Simulation summary

* tetragonal Mn6IrNiN2 (P4/mmm, tetragonal): DFT-PBEsol near-Fermi-level density of states (DOS, window half-width ≈ 0.2 eV) 1.227 states/eV per atom
* Hf4CSb4 (I4/mmm): SCAN near-Fermi-level density of states (DOS, window half-width ≈ 0.2 eV) 0.800 states/eV per atom
* Hf2VPtSi4 (Pm), -1% uniaxial strain along [100]: SCAN calculated energy band gap 0.00 eV
* pyrochlore La2Ti2O7 (Fd-3m), +0.5% uniaxial strain along [110]: DFT-r2SCAN cell volume per atom 12.9 Å^3/atom [expt.: unstrained La2Ti2O7 (P21): volume 12.65 Å³/atom (diffraction)]
* Sr2HfZrO6 (P4/mmm), on the lattice of Ca2HfZrO6: DFT-r2SCAN calculated minimum direct band gap 4.334 eV
* tetragonal FeCo3PtNi3 (P-4m2, tetragonal), uniaxial [001] strain of +1.6%: MACE-MPA-0 (machine-learned potential) ΔE vs. the undeformed cell 1.667 meV atom⁻¹, uniaxial normal stress (compression negative) 2.871 GPa
* orthorhombic Mg3SeTe2 (Imm2, orthorhombic), +1.5% (010) biaxial strain: CHGNet 0.3.0 (machine-learned potential) lowest zone-centre optic mode frequency (negative when imaginary) 41.98 1/cm
* Mo3Mn2FeB (Fd-3m): DFT-PBE cell volume per atom 12.5 Å^3/atom